Computed values

trigonal gallium aluminum phosphide (GaAlP$_{2}$) (space group P3m1, no. 156), (11-20)-oriented surface, film thickness 3.8 Å | PET-MAD-S 1.6 (machine-learned potential) | E$_{surf}$ 0.72 J/m2
trigonal manganese niobium phosphide (MnNbP$_{2}$) (space group P-3m1, no. 164), (10-10)-oriented surface, film thickness 8.6 Å | GGA-PBE | D(E) averaged from about 0.2 eV below to about 0.2 eV above E$_{F}$ 0.671 states/eV per atom | spin polarization near the Fermi level -31.53 % | maximum spin magnetic moment on a single atom 2.895 μB
trigonal hafnium titanium carbide (Hf$_{2}$TiC$_{3}$) (space group P-3m1, no. 164) | GGA-PBE | E$_{form}$ -0.94 eV per atom
orthorhombic PbGeSSe (space group Pmn2$_{1}$, no. 31) | HSE06 (remark: doubtful: the step to a band edge, which was taken from another method's bands, may not hold here) | theoretical smallest direct gap 0.711 eV
orthorhombic IrNi$_{2}$Au intermetallic (space group Pmmm, no. 47), (110)-oriented surface, film thickness 4.3 Å | LDA (remark: doubtful: it includes the strain energy of another functional's geometry) | E$_{surf}$ 2.47 J/m2
beta-K$_{2}$CO$_{3}$ (space group C2/c, no. 15), neutral carbon vacancy defect, 36-atom cell, μ$_{i}$ = μ$_{i}$(pure element) | r2SCAN+D4 (remark: doubtful: it includes the strain energy of another functional's geometry) | E$_{f}$ 7.09 eV
matlockite-type YOCl, (100)-oriented surface, film thickness 9.8 Å | GGA-PBE | E$_{surf}$ 0.71 J/m2
GaTeCl, nanosheet | AM05 | theoretical max. energy gap near E$_{F}$ 2.546 eV | theoretical E$_{LUMO}$ − E$_{HOMO}$ 2.546 eV
trigonal gallium scandium nitride (GaSc$_{5}$N$_{6}$) (space group P-3m1, no. 164), carbon incorporated on the nitrogen sublattice (site 3 of 3), doped with 4.17% carbon | LDA | theoretical E$_{LUMO}$ − E$_{HOMO}$ 0.000 eV
NaCu4Sb2 (space group R-3m), (11-20) surface, 10.7 Å film | r²SCAN | vacuum work function 4.28 eV
aluminum nitride (AlN) | r²SCAN | atomic volume 10.4 Å³ per atom; vs expt.: volume = 10.43 Å³/atom (diffraction)
InGaScAlO6 (space group Cm) | MACE-MPA-0 (machine-learned potential) (remark: doubtful: the cell and its end members may not have kept one structure) | formation energy referenced to the Cm phases of InGaAl$_{2}$O$_{6}$ and InGaSc$_{2}$O$_{6}$ 66.70 meV atom⁻¹
SiC (space group Cm), neutral Si vacancy (site 5 of 5), 30-atom cell, Si-rich | MACE-MPA-0 (machine-learned potential) | E$_{f}$ 2.42 eV
monoclinic aluminum gallium niobium nitride (AlGa$_{2}$Nb$_{3}$N$_{8}$) (space group Pm, no. 6) | SevenNet-l3i5 (machine-learned potential) | K$_{0}$ 134 GPa
monoclinic gallium aluminum phosphide (Ga$_{2}$Al$_{3}$P$_{5}$) (space group Cm, no. 8) | PBEsol+D3(BJ) | theoretical max. energy gap near E$_{F}$ 1.463 eV | theoretical E$_{LUMO}$ − E$_{HOMO}$ 1.463 eV
hexagonal tantalum molybdenum sulfide (TaMoS$_{4}$) (space group P-6m2, no. 187) | LDA (remark: doubtful) | D(E) averaged from about 0.4 eV below to about 0.4 eV above E$_{F}$ 0.337 states/eV per atom